Calculated properties

Task: estimate the DFT-r2SCAN result for In₂Pd₃PtY₂ [P3m1].
Answer: cell volume per atom 20.2 A^3/atom

Q: What does DFT-r2SCAN give for Al₂CaO₈Si₂ [P3̄c1]?
A: The cell volume per atom is 12.8 A^3/atom.
In the lab, Al2CaO8Si2 (P-1) shows a volume of 12.87 Å³/atom (diffraction).

Task: estimate the DFT-r2SCAN result for La3Ir2Zn9 [Immm].
Answer: cell volume per atom 18.8 A^3/atom

Q: What does DFT-r2SCAN give for Ni₃Pt [C2/m]?
A: The cell volume per atom is 12.0 A^3/atom.

Task: estimate the DFT-r2SCAN result for B₂Br₁₅Sc₁₀ [P1̄].
Answer: cell volume per atom 24.7 A^3/atom

Q: What does r2SCAN+rVV10 give for Br₆LiOsRb [P312]?
A: The cell volume per atom is 32.5 A^3/atom.

Q: What does r2SCAN+U+rVV10 give for Br₄CdCo [C222₁]?
A: The cell volume per atom is 30.4 A^3/atom.

Task: estimate the DFT-r2SCAN result for Rh2IrInB [P4/mmm].
Answer: cell volume per atom 14.0 A^3/atom

Q: What does r2SCAN+rVV10 give for As₂Ba₄Bi₅ [P2/m]?
A: The cell volume per atom is 35.2 A^3/atom.

Task: estimate the r2SCAN+U result for Fe₂O₆PaTi [P1].
Answer: cell volume per atom 12.1 A^3/atom

Task: estimate the DFT-r2SCAN result for CaPdSn [Pnma].
Answer: cell volume per atom 22.7 A^3/atom

Q: What does r2SCAN+rVV10 give for Br₆Na₂PbSr [R3]?
A: The cell volume per atom is 32.6 A^3/atom.